GeO, sheet; DFT-HSE06; lattice constant a: 2.960 Å; lattice constant b: 4.537 Å; height between the outermost atoms: 2.220 Å
V2AlC MAX phase, Cl_{C} defect, 1 in 8; DFT-r2SCAN; lattice constant a: 2.924 Å; lattice constant c: 13.13 Å; mean distance from the doped site to its 6 nearest neighbours: 2.162 Å; change in volume per atom: 2.915 %
CaAg2GeF8 (#65); DFT-r2SCAN; lattice constant a: 7.397 Å; lattice constant b: 7.554 Å; lattice constant c: 6.683 Å
Ca5S4Se (C2/m); DFT-HSE06; lattice constant a: 13.49 Å; lattice constant b: 4.065 Å; lattice constant c: 9.964 Å; density: 2.848 g/cm³; mean distance to the nearest neighbour: 2.848 Å; β of the conventional cell: 119.5 °
CrIn2SbO8 (#65), Cl_{O} defect (next to 1 Cr), 1 in 16; DFT-r2SCAN; lattice constant a: 6.858 Å; lattice constant b: 6.785 Å; lattice constant c: 6.293 Å; mean distance from the doped site to its nearest neighbour: 2.265 Å; change in volume per atom: 4.674 %
AuAg2In (P-3m1); DFT-r2SCAN; lattice constant a: 3.061 Å; lattice constant c: 9.319 Å
MgCu2I4 (#121); DFT-HSE06; lattice constant a: 6.181 Å; lattice constant c: 12.34 Å; density: 4.642 g/cm³; mean distance to the nearest neighbour: 2.664 Å; mean distance from Cu to its 4 nearest neighbours: 2.650 Å
β-Mn-type Mo3Al2C; DFT-r2SCAN; lattice constant a: 6.853 Å; vs experiment: a = 6.86 Å (beta-Mn type (A13))
Co3Ni3Cu (#160), Fe_{Co} defect (next to 9 Co and 3 Cu), 16.7% Fe; DFT-PBEsol; lattice constant a: 2.454 Å; lattice constant c: 42.47 Å; mean distance from the doped site to its 12 nearest neighbours: 2.481 Å; change in volume per atom: 0.237 %
TiCr2 (Fd-3m), Hf substituting for Cr, 1 in 16; DFT-r2SCAN; lattice constant a: 6.897 Å; mean distance from the doped site to its 6 nearest neighbours: 2.560 Å; change in volume per atom: 3.278 %
PtNiAl2 (#119); DFT-r2SCAN; lattice constant a: 3.615 Å; lattice constant c: 8.084 Å
W2MoSiC4 (#156), B_{C} defect (next to 3 Mo and 1 W), 1 in 16; DFT-r2SCAN; lattice constant a: 3.139 Å; lattice constant c: 11.42 Å; mean distance from the doped site to its 4 nearest neighbours: 2.093 Å; change in volume per atom: 0.491 %
Ca2ZnO3 (#36), Br_{O} defect (4-fold site), 1 in 24; DFT-r2SCAN; lattice constant a: 11.34 Å; lattice constant b: 6.625 Å; lattice constant c: 4.832 Å; mean distance from the doped site to its 4 nearest neighbours: 2.627 Å; change in volume per atom: 3.081 %
Li2Co3NbO8 (#186), vanadium incorporated on the Co sublattice, 1 in 6; DFT-PBEsol; lattice constant a: 5.714 Å; lattice constant c: 9.331 Å; mean distance from the doped site to its 6 nearest neighbours: 1.948 Å; change in volume per atom: 1.665 %
YFe2Ge2 (#139); DFT-PBEsol; lattice constant a: 3.945 Å; lattice constant c: 9.940 Å; vs experiment: a = 3.968, c = 10.463 Å (ThCr2Si2-type tetragonal, X-ray powder diffraction refinement)
Pb4SnSTe4 (#8), As_{Te} defect (site 4 of 4), 1 in 12; r²SCAN+rVV10; lattice constant a: 7.755 Å; lattice constant b: 4.487 Å; lattice constant c: 18.35 Å; mean distance from the doped site to its 6 nearest neighbours: 2.947 Å; change in volume per atom: -1.148 %